DFT results

With PET-OMat-S (machine-learned potential), we obtain for CoCuAl [I4mm] (+0.75% uniaxial strain along [100]) a volume of 12.0 Å³ per atom.
With HSEsol, we obtain for Gd3ZrO [P-4m2] a computed band gap of 0.00 eV.
With PET-MAD-S 1.6 (machine-learned potential), we obtain for fluorite-type PtSn2 [Fm-3m] a volume of 22.7 Å³ per atom. As measured, PtSn2 (Fm-3m) has a volume of 22.19 Å³/atom (diffraction).
With PBEsol, we obtain for PdAuAl2 [P-3m1] (at the lattice parameters of PdAuIn2) a density of states within about 0.2 eV of the Fermi level of 0.455 states/eV per atom, a mean Fermi velocity of 8.289 10⁵ m/s, a shear modulus (Hill average) of 15.98 GPa, a Young's modulus (Hill average) of 42.24 GPa, an elastic constant C11 of 48.40 GPa and an elastic constant C12 of 25.82 GPa.
With r²SCAN+D3(BJ), we obtain for AgTeO3 [C2/m] a volume of 16.1 Å³ per atom.
Calculations on W3MoN4 [Fmm2] with PBEsol yield a computed band gap of 0.00 eV.
Calculations on Sc6Ru4FeCo [P4/mmm] (+3% uniaxial strain parallel to [100]) with HSE06 yield a net moment of 0.27 μB per atom.
With r²SCAN, we obtain for dimagnesium carbide [Fm-3m] ((001) biaxial strain, ε = -2.25%) a hole mass (harmonic mean over directions) of 0.691 m_e, an energy relative to the unstrained cell of 13.38 meV/atom and a mean in-plane stress, positive in tension of -7.511 GPa.
With r²SCAN, we obtain for HfCoSn [P-62m] a density of 11.60 g/cm³, a mean distance to the nearest neighbour of 2.662 Å, a lattice constant a of 7.066 Å, a lattice constant c of 3.536 Å and a mean distance from the Hf site to its 11 nearest neighbours of 2.917 Å.
Calculations on La2Sn2O7 [Fd-3m] (+3% uniaxial strain along [110]) with PBEsol yield a volume of 14.1 Å³ per atom.
With r²SCAN, we obtain for weberite-type La3NbO7 [Pnma] ((100) biaxial strain, ε = +2.4%) a lowest optical phonon at the zone centre (negative if imaginary) of 54.41 cm⁻¹, a mean electronic relative permittivity of 4.534 and a long-wavelength refractive index (mean over directions) of 2.129.
Calculations on CoFe2Ni5 [Cmmm] with PET-OMat-S (machine-learned potential) yield a volume of 11.0 Å³ per atom.
With r²SCAN, we obtain for IrPtCu3Al5 [P4mm] a density of 8.867 g/cm³, a mean distance to the nearest neighbour of 2.575 Å, a lattice constant a of 3.026 Å, a lattice constant c of 14.58 Å and a mean distance from the Cu site to its 14 nearest neighbours of 2.744 Å.
With PBEsol, we obtain for wurtzite ZnSe [P63mc] (+3% uniaxial strain along [11-20], other dimensions held) a mean electron mass of 0.09 electron masses. Experiment gives unstrained ZnSe (F-43m) an electron mass of 0.16 m_e (zone-centre band edge, estimated for 0 K).
With PET-OMat-S (machine-learned potential), we obtain for Zr5Al2C2N [R-3m] an elastic constant C44 of 94.30 GPa, a Poisson's ratio (Hill average) of 0.221, a longitudinal speed of sound in a polycrystal of 6.776 km/s, a transverse speed of sound in a polycrystal of 4.057 km/s and an elastic Debye temperature of 527.6 K.
Calculations on BeGa2SiN4 [I-42m] with PBEsol yield an elastic Debye temperature of 795.3 K.
With PET-OMat-S (machine-learned potential), we obtain for cubic scandium dodecaboride a volume of 7.8 Å³ per atom. Experiment gives ScB12 (Fm-3m) a volume of 7.80 Å³/atom (diffraction).
With PBEsol, we obtain for HfCu4Zn [F-43m] a bulk modulus of 155 GPa.
With BEEF-vdW, we obtain for V3PdN [Pm-3m] an energy of formation of -0.56 eV per atom.
Calculations on gallium niobate [P2/c] with r²SCAN yield a bulk modulus of 216 GPa.
With HLE17, we obtain for wurtzite aluminum nitride (+2.25% [11-20]/[1-100] shear strain) a computed smallest direct gap of 4.870 eV. Measurements on unstrained AlN (wurtzite, P63mc) find a band gap of 6.2 eV (298 K).
With r²SCAN+D3(BJ), we obtain for C5H11NO2 [P21/c] a lowest optical phonon at the zone centre (negative if imaginary) of 23.79 cm⁻¹.
Calculations on C8H7BrO2 [P-1] ((001) biaxial strain, ε = -2%) with r²SCAN+D3(BJ) (remark: doubtful) yield a mean electron mass of 6.34 electron masses.
Calculations on Pt3Co4Ge4 [P3m1] with r²SCAN yield a net moment of 0.37 μB per atom.